Calculated properties

We ran DFT (PBEsol) on SrLi4Se2I2 [P4/mmm, #123] (-1% uniaxial strain along [110]) and found that its CBM effective mass is 0.54 m₀.
We ran DFT (PBEsol) on a two-dimensional (2D) nanosheet of Ti3SeS5 (on the lattice of Hf3SeS5) and found that its average nearest-neighbor distance is 2.462 Å, its vertical distance between the top and bottom atoms is 2.801 Å and its average nearest-neighbor distance at the 6-coordinate Ti site is 2.477 Å.
We ran DFT (PBEsol) on V3Se4 [C2/m] (spins ferromagnetic) and found that its DOS near E_F (about ±0.4 eV) is 0.629 states/eV per atom, its spin polarization around the Fermi energy is 15.27 % and its largest on-site spin moment is 1.650 μ_B.
When IrRuO4 [Cmmm, #65] (-0.8% biaxial strain in the (010) plane) is calculated with DFT (r2SCAN), the calculated VBM–CBM gap is 0.00 eV.
When InLiO2 [I41/amd, #141] (+1.2% biaxial strain in the (001) plane) is calculated with PBE+D3(BJ), the calculated VBM–CBM gap is 1.85 eV. Experiment gives unstrained InLiO2 (tetragonal, I41/amd) a band gap of 4.0 eV (powder, UV-vis diffuse reflectance).
We ran HSE06@PBE on ZnO [P42/mnm] and found that its calculated VBM–CBM gap is 2.59 eV. As measured, ZnO (wurtzite, P63mc) has a band gap of 3.2 eV.
We ran DFT (PBEsol) on SnGeSi2O8 [Imm2, #44] (-1% biaxial strain in the (010) plane) and found that its CBM effective mass is 0.32 m₀.
When sphalerite ZnTe (at 1 GPa) is calculated with PET-OMat-S+D3(BJ) (machine-learned potential), the V/N is 27.6 Å³/atom. In experiments on ZnTe (F-43m) at ambient pressure, the volume is 28.22 Å³/atom (diffraction).